Computed values

Compound, Space group, Case, Theory, Remark, Result, experimental value
K2NbRuO6, Fm-3m, -, r²SCAN, -, mean atomic volume 12 Å³ per atom, -
Hf2BiN, P6_3/mmc, -, r²SCAN, -, mean density of states in a window of roughly ±0.2 eV centred on E_F 0.399 states/eV per atom, -
CaNaSCl, R3m, -, optPBE-vdW, -, lowest zone-centre optic mode frequency (negative when imaginary) 98.68 cm⁻¹, -
ScAlN2, R-3m, -1.6% uniaxial deformation along [11-20], PET-OMAD-S (machine-learned potential), -, mean atomic volume 10 Å³ per atom, -
pyrite-type PtAs2, -, -, AM05, -, mean atomic volume 18 Å³ per atom, volume = 17.71 Å³/atom (diffraction)
GaAl3P3Sb, Cm, -, r²SCAN, without LO-TO splitting, highest Γ-point phonon frequency 423 cm⁻¹, -
Fe2Si, P-3m1, +0.5% biaxial strain in the (0001) plane, SevenNet-l3i5 (machine-learned potential), without LO-TO splitting, highest Γ-point phonon frequency 342 cm⁻¹, -
SrPb4SeS4, Imm2, -, evGW0@PBEsol, -, calculated E_g 1.3 eV, -
Bi7AsS12, Pm, -, LDA, doubtful: it includes the strain energy of another functional's geometry, ΔH_mix relative to As2S3 (Pnma) and Bi2S3 (Pnma) 12.27 meV atom⁻¹, -
RbK5P2, P3m1, "biaxially strained by +1.5% in the (0001) plane, cell otherwise fixed", HSE, -, calculated E_g 0.7 eV, -
GdGaO3, R-3c, -, r²SCANh, -, net spin moment 1.4 μB/atom, -
Sr2Pd2Ag, Immm, applied [010]–[100] shear of +2.25%, MACE-MPA-0 (machine-learned potential), -, lowest zone-centre optic mode frequency (negative when imaginary) 64.58 cm⁻¹, -
CsCl-type ScRu, -, -, PET-OMAD-S (machine-learned potential), -, modulus of rigidity (Hill average) 48.80 GPa; Hill-averaged Young's modulus 131.3 GPa; C11 227.2 GPa; C12 98.07 GPa; C44 40.43 GPa; maximum phonon frequency at Γ (simulation cell) 270.1 cm⁻¹, Young's modulus = 155 GPa (B2)
YTeBr, Pmmn, +1% biaxial strain parallel to (001), rVV10, -, mean atomic volume 36 Å³ per atom, -
ScAu5, P-62m, -, optB88-vdW, -, mean atomic volume 18 Å³ per atom, -
SrCaPb2TeSe3, Pm, -, HSE, -, density 6.131 g/cc; average nearest-neighbour interatomic distance 3.067 Å; a 7.643 Å; unit cell dimension b 4.422 Å; unit-cell edge length c 7.690 Å; conventional-cell β 109.1 degrees, -
hexagonal WN, P-6m2, applied [0001]–[1-100] shear of +2.25%, PET-OMat-S (machine-learned potential), -, lowest zone-centre optic mode frequency (negative when imaginary) 304.8 cm⁻¹, -
BaGeP2, I-42d, -, GW (G0W0@r²SCAN), -, calculated minimum vertical band gap 1.462 eV, -
MgZn2SSe2, P3m1, -, GGA-PBEsol, -, mean atomic volume 18 Å³ per atom, -
Sr2CuO3, Immm, +2% axial strain along [001] at fixed cross-section, PET-MAD-S 1.6 (machine-learned potential), without LO-TO splitting, highest Γ-point phonon frequency 516 cm⁻¹, -
CsScS2, R-3m, -, HSE, -, calculated E_g 2.6 eV, -
ZnTiN2, I-42d, fixed ZnHfN2 cell, WC, -, calculated E_g 1.6 eV, -
NaAgAl2S4, I-4, "biaxially strained by +2% in the (001) plane, cell otherwise fixed", CHGNet 0.3.0 (machine-learned potential), without LO-TO splitting, highest Γ-point phonon frequency 309 cm⁻¹, -
Cs2Ti2O5, C2/m, -, GGA-PBEsol, -, formation energy from the elements -2.7 eV/atom, -